Li4SrN2 (I41/amd): theory against experiment

### Lattice constant c
| source | value | notes |
|---|---|---|
| PBEsol | 26.68 Å | calculated |
| measured | 27.042 Å | - |

### Lattice constant a
| source | value | notes |
|---|---|---|
| PBEsol | 3.783 Å | calculated |
| measured | 3.822 Å | tetragonal Li4SrN2 type, X-ray diffraction |